DFT results

Crystal, Symmetry, Case, experiment, Functional, Remark, Result
barium manganese fluoride (BaMn2F6), P-31m, -, -, r2SCAN + SOC, -, orbital moment μ_L of Mn for spins parallel to the c axis 0.002 μ_B; m_orb(Mn) for M ∥ [1 −1 0] 0.002 μ_B
barium bismuth fluoride (BaBiF6), P42/mcm, -, -, DFT (r2SCAN), -, energy separation to the next valence band of the same spin 0.00 eV
FeB-type LaSi, Pnma, -, -, DFT (r2SCAN), -, average atomic basin volume of lanthanum from Bader analysis 25.5 Å³; average atomic basin volume of silicon from Bader analysis 26.4 Å³
intermetallic Zr2Ir2Au, P4/mbm, 197Au Mössbauer parameters, -, DFT (r2SCAN), -, Au quadrupole splitting 2.98 mm/s; electric field gradient V_zz at Au 28.1 ×10²¹ V/m²; asymmetry parameter of the electric field gradient at Au 0.00
Ag2Au2Sn, P4/mbm, -, -, DFT (r2SCAN), -, electric field gradient V_zz at Au -7.75 ×10²¹ V/m²; asymmetry parameter of the electric field gradient at Au 0.82; size of the Au NMR quadrupolar coupling C_Q 102 MHz; Au NQR frequency ν_NQR (highest line) 56.7 MHz
WO(P2O7), C2/m, "interstitial Cu atom (Cu_i), under the most favorable growth conditions for the defect", -, r2SCAN+rVV10 with HSE06 band edges, further charges may be stable, charge-state +3 formation energy (E_F at the VB maximum) -4.39 eV; charge-state 0 formation energy (E_F at the VB maximum) 0.65 eV
rocksalt PbTe, -, Te-on-Pb antisite defect (TePb), -, DD-RSH-CAM, further charges may be stable, transition level ε(+/2+) measured from the VBM 0.42 eV; transition level ε(+/2+) measured down from the CBM 0.51 eV; transition level ε(2−/+) measured from the VBM 0.53 eV; transition level ε(2−/+) measured down from the CBM 0.41 eV
lanthanum nickel gold germanide (La2Ni4AuGe3), P-4m2, -, -, DFT (r2SCAN), -, size of the Au NMR quadrupolar coupling C_Q 204 MHz; Au NQR frequency ν_NQR (highest line) 102 MHz
BiInS2, R3m, -, -, r2SCAN+rVV10, -, widest phononic band gap 0 cm^-1
HfRhIrCu, Pmmm, -, -, DFT (r2SCAN), -, electric field gradient V_zz at Hf 6.92 ×10²¹ V/m²; size of the Hf NMR quadrupolar coupling C_Q 564 MHz; Hf NQR frequency ν_NQR (highest line) 115 MHz
IrTe2/monolayer h-BN junction, -, -, -, r2SCAN+rVV10, -, vacuum-level shift ΔE_vac upon sheet adsorption -0.216 eV
plutonium chloride (PuCl3), P63/m, -, -, r2SCAN and HSE06, -, integrated intensity of the strongest infrared absorption band 378 km/mol; ΣI_IR 704 km/mol; max. polar LO freq. 231 cm^-1
Sr4AsNTe, Cmcm, -, -, r2SCAN + SOC, "The undoped crystal's own electrons and holes change the coefficient by 10 μV/K or more up to 10¹⁹ per cm³ at 900 K, and the second set's often at heavier doping and lower temperature too. Those values hang on the gap, and on giving electrons and holes the same relaxation time. r2SCAN usually makes a gap too narrow. HSE06 gives these bands a gap of 1.13 eV", intrinsic S_cc(300 K) -294 μV/K
Li, Im-3m, -, "bulk modulus = 11.1 GPa (polycrystal, 295 K, ultrasonic pulse-echo)", SCAN, -, compression modulus 13 GPa
intermetallic Ca3Au2Sn2, C2/m, -, -, DFT (r2SCAN), -, electric field gradient V_zz at Au 43.8 ×10²¹ V/m²; asymmetry parameter of the electric field gradient at Au 0.43; size of the Au NMR quadrupolar coupling C_Q 579 MHz; Au NQR frequency ν_NQR (highest line) 298 MHz
intermetallic Cr2RuIr5, Amm2, -, -, DFT (r2SCAN), -, electric field gradient V_zz at Ru -1.90 ×10²¹ V/m²
strontium rhodium iridium silicide (SrRhIrSi2), I-4m2, 193Ir Mössbauer parameters, -, DFT (r2SCAN), -, Ir quadrupole splitting 0.39 mm/s; electric field gradient V_zz at Ir 2.50 ×10²¹ V/m²; asymmetry parameter of the electric field gradient at Ir 0.00
AgAlSe2(110)/Si(111), -, -, -, r2SCAN+rVV10, -, work of separation per unit area 1.26 J/m2; interface dipole (ID) -0.04 eV
B2 ScIr, Pm-3m, -, -, DFT (r2SCAN), -, lowest plasmon energy 11.67 eV
intermetallic VFe4, I4/m, -, -, r2SCAN + SOC, -, orbital moment μ_L of Fe for spins parallel to the c axis 0.050 μ_B; iron orbital moment m_orb for S ∥ a 0.048 μ_B
HgCr2(P2O7)2, P-1, -, -, r2SCAN+U, -, electric field gradient V_zz at Hg -40.7 ×10²¹ V/m²; asymmetry parameter of the electric field gradient at Hg 0.65; size of the Hg NMR quadrupolar coupling C_Q 381 MHz; Hg NQR frequency ν_NQR (highest line) 203 MHz
silver copper gallium oxide (AgCuGa2O4), P-6m2, -, -, r2SCAN + SOC, "The undoped crystal's own electrons and holes change the coefficient by 10 μV/K or more up to 10¹⁹ per cm³ at 600 K and up to 10²⁰ at 900 K, and the second set's often at heavier doping and lower temperature too. Those values, of which some even have their sign reversed, hang on the gap, and on giving electrons and holes the same relaxation time. r2SCAN usually makes a gap too narrow. HSE06 gives these bands a gap of 1.64 eV", intrinsic conductivity per unit relaxation time (σ/τ) at T = 300 K 5.1e-05 ×10¹⁸ per Ω m s
Li2Sn(OH)6·2H2O, P21/c, at 300 K, -, r2SCAN+rVV10, -, median speed of the phonons responsible for heat conduction along the hardest heat-flow direction 1.8 km s⁻¹
intermetallic Rh2PtCu, R3m, -, -, DFT (r2SCAN), -, electric field gradient V_zz at Pt 0.81 ×10²¹ V/m²; asymmetry parameter of the electric field gradient at Pt 0.00